crystal & space group & lab value & method & atomic volume [Å³/atom] \\
\hline
CaLa$_2$Cu & P4mm & - & r2SCAN meta-GGA & 31.0 \\
C5H5Br5 & P21/c & volume = 16.50 Å³/atom (150 K, diffraction) & r²SCAN+rVV10 & 16.0 \\
Zr$_4$GeC$_2$ & Cmcm & - & r2SCAN meta-GGA & 16.4 \\
CaLa2ScBi4 & P2/m & - & r²SCAN+rVV10 & 33.1 \\
Ca$_3$CeTh$_2$P$_6$ & C2/m & - & r²SCAN+rVV10 & 25.1 \\
RbTaOBr$_2$Cl$_2$ & C2 & - & r²SCAN+rVV10 & 26.8 \\
CuMgPu$_2$O$_8$ & Cmmm & - & r²SCAN+U & 12.1 \\
Y2NiIr4Si3 & P-4m2 & - & r2SCAN meta-GGA & 16.4 \\
MnSn2SbS5 & Cmc21 & - & r²SCAN+rVV10 & 23.6 \\
La6Si2N & P21/c & - & r2SCAN meta-GGA & 29.4 \\
Li2Cu3(SeO3)2(SeO4)2 & C2/c & - & r2SCAN meta-GGA & 12.8 \\
C$_4$H$_5$N$_3$S & P2$_1$/c & volume = 11.17 Å³/atom (150 K, diffraction) & r²SCAN+rVV10 & 10.6 \\
CaCu$_3$O$_4$ & Cmmm & - & r²SCAN+U & 12.0 \\
MnPd$_4$Sn & C2/m & - & r2SCAN meta-GGA & 15.7 \\
TiCu$_3$Ga & Cmcm & - & r2SCAN meta-GGA & 12.9 \\
IrTl2I2Br4 & #12 & - & r²SCAN+rVV10 & 31.2 \\